Calculated properties

Formula; Space group; Case; Functional; Remark; Result; observed
Mg2TiGeO6; R3; neutral Ge-on-Mg antisite (site 1 of 2), 40-atom cell, from the pure elements; MACE-MPA-0 (machine-learned potential); -; defect formation energy 4.0 eV; -
TiSnS3Se; P3m1, trigonal; Sb atom occupying a Sn lattice site, 1 in 4; r2SCAN; doubtful: the moment doesn't fit the electron count, so bands are partly filled on this k-mesh; calculated energy gap between occupied and unoccupied states 0.000 eV; -
M'-type yttrium orthotantalate; -; -; MACE-MPA-0+D3(BJ) (machine-learned potential); -; mean atomic volume 12 A^3/atom; volume 12.21 Å³/atom (diffraction)
Sc2PBr3; P4/mmm; Se substituting for P, 1 in 4; PBE; -; "a 5.404 Å; cell length c 5.317 Å; mean dopant–neighbour distance over the 4 closest atoms 2.848 Å; per-atom volume change ΔV/V_0 1.131 %"; -